Computed values

With DFT-PBE, we obtain for S10 Sb1 Ta3 (P4mm, #99) a volume of 38.7 Å³ per atom. Calculations on Ge11 Si1 (Cm, #8) (biaxial ε∥ = -0.5%, (010) plane) with GFN1-xTB (tight binding) yield a volume of 24.1 Å³ per atom. With PET-OMat-S (machine-learned potential), we obtain for VPt7Si5Ge3 (Pm) a volume of 15.7 Å³ per atom. With MACE-MPA-0 (machine-learned potential), we obtain for Al2 Ga4 N5 P1 (P3m1, #156) a volume of 12.7 Å³ per atom. Calculations on Se5 Te3 W4 (Cm, #8) (biaxial ε∥ = +0.8%, (100) plane) with PBE+D3(BJ) yield a volume of 21.9 Å³ per atom. Calculations on Al1 B1 La3 (Pm-3m, #221) with DFT-PBE yield a volume of 29.7 Å³ per atom. Calculations on Ga6P5As (Cm) with PET-OMAD-S (machine-learned potential) yield a volume of 20.5 Å³ per atom. Calculations on diamond cubic elemental silicon with PBE+SOC yield a volume of 20.8 Å³ per atom. As measured, it has a volume of 20.02 Å³/atom (298 K, diffraction). With DFT-PBE, we obtain for Al4 Mg1 O8 Zn1 (Cm, #8) (biaxial ε∥ = +1.5%, (001) plane) a volume of 10.2 Å³ per atom. With DFT-PBE, we obtain for hexagonal nickel monoselenide (P63/mmc, #194) a volume of 15.5 Å³ per atom. Measurements on it find a volume of 15.55 Å³/atom (diffraction). With DFT-PBE, we obtain for Cd2 Hg1 Mg1 Te4 (Cm, #8) a volume of 35.9 Å³ per atom. Calculations on CuPt-ordered InGaSb2 (pressure: 1 GPa) with DFT (LDA) yield a volume of 30.5 Å³ per atom. Calculations on Hf4 S5 Se2 Te1 (Cm, #8) with PET-OMat-S (machine-learned potential) yield a volume of 25.1 Å³ per atom. With DFT-PBE, we obtain for RuIrGeSi (P4mm) (+1% biaxial strain in the (001) plane) a volume of 13.9 Å³ per atom. Calculations on fluorite-type cobalt disilicide (Fm-3m, #225) (biaxial ε∥ = -1.6%, (001) plane) with DFT-PBEsol yield a volume of 12.4 Å³ per atom. Experiment gives unstrained CoSi2 (Fm-3m) a volume of 12.87 Å³/atom (diffraction). With PBE+D3(BJ), we obtain for NiSbTe4 (P2/m) (+1.6% uniaxial strain along [100]) a volume of 26.0 Å³ per atom. Calculations on K2PdCl4 (potassium chloropalladite) (P4/mmm, #123) with DFT-r2SCAN yield a volume of 29.2 Å³ per atom. When it is measured, the volume is 28.77 Å³/atom (diffraction). Calculations on ScAsO4 (scandium orthoarsenate) (I-4, #82) with DFT-r2SCAN yield a volume of 22.5 Å³ per atom. Calculations on Ti6AlSb (P-6m2) (at 7.5 GPa) with MACE-MPA-0 (machine-learned potential) yield a volume of 16.3 Å³ per atom. Calculations on B2 YZn with DFT-PBEsol yield a volume of 21.8 Å³ per atom. Experimentally, YZn (Pm-3m) has a volume of 22.90 Å³/atom (diffraction). With PBE+D3(BJ), we obtain for Sc2 Se1 Te1 (P3m1, #156) a volume of 23.9 Å³ per atom. With DFT-r2SCAN, we obtain for Ga2 In1 Sb3 (I-4m2, #119) a volume of 30.9 Å³ per atom. With MACE-MPA-0 (machine-learned potential), we obtain for 4H-zinc monosulfide a volume of 20.2 Å³ per atom. When ZnS (P63mc) is measured, the volume is 19.81 Å³/atom (4-layer polytype, diffraction). Calculations on Ta2I (C2/m) with PW91 yield a volume of 21.9 Å³ per atom. Calculations on Pd1 Pt1 Si4 Ti2 (Pm, #6) (biaxial ε∥ = -1.2%, (100) plane) with rVV10 yield a volume of 16.1 Å³ per atom. With DFT (LDA), we obtain for S1 Se1 Si1 (P3m1, #156) a volume of 19.0 Å³ per atom. Calculations on CrO3 (chromic anhydride) (Ama2, #40) with DFT (LDA) yield a volume of 12.8 Å³ per atom. As measured, it has a volume of 14.71 Å³/atom (diffraction). Calculations on BaCaTi2O6 (Fm-3m) with rigid-ion Morse (force field) yield a volume of 12.2 Å³ per atom. With DFT-r2SCAN, we obtain for Hg1 Se1 Te1 Zn1 (P3m1, #156) a volume of 29.0 Å³ per atom. Calculations on K1 La1 O6 Ti1 Zr1 (I-4, #82) with PET-MAD-S 1.6 (machine-learned potential) yield a volume of 12.8 Å³ per atom. Calculations on K1 O3 Rb1 Sn2 (R-3m, #166) with DFT (LDA) yield a volume of 20.8 Å³ per atom. With PET-OMat-S (machine-learned potential), we obtain for Cu2 Y3 (P63/m, #176) (biaxial ε∥ = +2%, (11-20) plane) a volume of 24.3 Å³ per atom.